Simulation summary

Sc₂PdZn (P4/mmm) was studied in SOGGA11, where its density of states within about 0.4 eV of the Fermi level equals 0.718 states/eV per atom.

Ra₂ZrSnO₆ (Fm3̄m) was studied in optB88-vdW (remark: doubtful: it includes the strain energy of another functional's geometry), where its formation energy equals -3.03 eV per atom.

Within r2SCAN meta-GGA, Hf₅TiS₆ (P6̄2m) (biaxial ε∥ = +2%, (0001) plane) is found to have a volume of 17.3 Å³ per atom.

HfZr₂C₃ (P3m1) (biaxial ε∥ = -0.8%, (0001) plane) was studied in DFT (PBEsol), where its lowest optical phonon at the zone centre (negative if imaginary) equals 64.73 cm⁻¹.

Within HISS, Pb6HgSe3Te4 (R3m) is found to have a calculated band gap of 0.66 eV.

Within r2SCAN meta-GGA, Na₄ZnAs₂ (R3̄m) (biaxial ε∥ = -0.8%, (0001) plane) is found to have an energy relative to the unstrained cell of 0.604 meV/atom and a mean in-plane stress, positive in tension of -0.462 GPa.

InAl₅ (P4/mmm) was studied in BEEF-vdW, where its density of states within about 0.2 eV of the Fermi level equals 0.450 states/eV per atom.

Sc₂InAl₂N₅ (R3̄m) was studied in DFT (PBEsol), where its elastic Debye temperature equals 802.4 K.

Within r2SCAN meta-GGA, ordered Mg₀.₅Zn₀.₅O (P4/nmm) (biaxial ε∥ = -2%, (001) plane) is found to have a strain normal to the (001) plane of 1.945 %.

Mg₂PtSi₂ (P4/mbm) was studied in HSE06 hybrid DFT, where its density of states within about 0.2 eV of the Fermi level equals 0.216 states/eV per atom.

Within r2SCAN meta-GGA, CaCuPtSi2 (I-4m2) (+2.4% biaxial strain in the (001) plane, other dimensions held) (remark: without LO-TO splitting) is found to have a highest zone-center phonon frequency of 359 cm⁻¹.

Within PBE0, Pb5SSe2Te2 (R3m) is found to have a calculated smallest direct gap of 1.465 eV.

Within HSE12s, AuZn₃ (P6₃/mmc) is found to have a calculated band gap of 0.00 eV. Experimentally, AuZn3 (primitive cubic, Pm-3n) has a band gap of 0 eV (a metal, no gap).

Within DFT (PBEsol), BaCaAu₂P₂ (P3̄m1) is found to have a lowest optical phonon at the zone centre (negative if imaginary) of 58.34 cm⁻¹.

Na4ZnSb2 (R-3m) was studied in HSE06 hybrid DFT, where its mean electron effective mass equals 0.18 electron masses.

Within r2SCANh+SOC, Ba2ScSbO6 (Fm-3m) (+1.5% biaxial strain in the (001) plane) is found to have a calculated band gap of 4.90 eV. Measurements on unstrained Ba2ScSbO6 (Fm-3m) find a band gap of 4.2 eV (powder, diffuse reflectance).

Within SCAN, ordered BaSe₀.₂₅Te₀.₇₅ (Cmmm) is found to have a hole mass (harmonic mean over directions) of 0.434 m_e.

Gd₃ScO (Pm3̄m) (P = 1.5 GPa) was studied in WC (remark: not the ground state), where its net magnetic moment equals 4.31 μB per atom.

Within PET-MAD-S 1.6 (machine-learned potential), CuAgGeS₂Te (Cm) (biaxial ε∥ = +1.5%, (010) plane) is found to have a lowest optical phonon at the zone centre (negative if imaginary) of 40.61 cm⁻¹.

Within PET-OMat-S (machine-learned potential), VRh₂Cu (Ama2) (remark: without LO-TO splitting) is found to have a highest zone-center phonon frequency of 255 cm⁻¹.

TaNbZnNi (P4mm) was studied in PET-OMat-S (machine-learned potential), where its elastic constant C44 equals 70.79 GPa, its Poisson's ratio (Hill average) equals 0.391, its longitudinal speed of sound in a polycrystal equals 4.425 km/s, its transverse speed of sound in a polycrystal equals 1.874 km/s and its elastic Debye temperature equals 253.8 K.

HfTaSi (P4/nmm) was studied in DFT (PBEsol), where its density of states within about 0.2 eV of the Fermi level equals 0.410 states/eV per atom, its Drude plasma energy (mean over directions) equals 4.279 eV, its Drude plasma energy (in the basal plane) equals 4.848 eV, its Drude plasma energy (along c) equals 2.817 eV, its resistivity times mean free path, ρλ (mean over directions) equals 16.57 10⁻¹⁶ Ω m² and its resistivity times mean free path, ρλ (in the basal plane) equals 13.53 10⁻¹⁶ Ω m².

Ba₂SrRuSe₆ (R3̄) was studied in DFT (PBEsol), where its elastic constant C44 equals 2.71 GPa and its largest spin moment on one atom equals 1.077 μB.

Tl2BiAsTe4 (P2/m) was studied in DFT (PBEsol), where its formation energy equals -0.17 eV per atom.

Within TASK, MgCd₄ZnS₆ (P3m1) is found to have a hole mass (harmonic mean over directions) of 0.612 m_e.

WPt₃ (I4/mmm) was studied in DFT (PBEsol), where its volume equals 15.0 Å³ per atom.

Within HSE06 hybrid DFT, InPbI₂Br (Cm) is found to have a calculated band gap of 2.44 eV.

Within HSE06+D3(BJ), AgAuBr₄ (C2/c) is found to have a volume of 27.0 Å³ per atom.

Within PET-OMat-S (machine-learned potential), Sc₂ZrAgCu₂Al₃ (Amm2) is found to have a formation energy of -0.39 eV per atom.

Hf₂Zr₂O (P4/mmm) was studied in LAK, where its volume equals 19.3 Å³ per atom.

cobalt cyanamide (R3̄m) was studied in DFT (PBEsol), where its volume equals 8.6 Å³ per atom. When CoCN2 (P63/mmc) is measured, the volume is 10.49 Å³/atom (293 K, diffraction).

Sc₄Sb₃S (Cmmm) (at the lattice parameters of Sc₄As₃S) was studied in MACE-MPA-0 (machine-learned potential), where its lowest optical phonon at the zone centre (negative if imaginary) equals 72.32 cm⁻¹.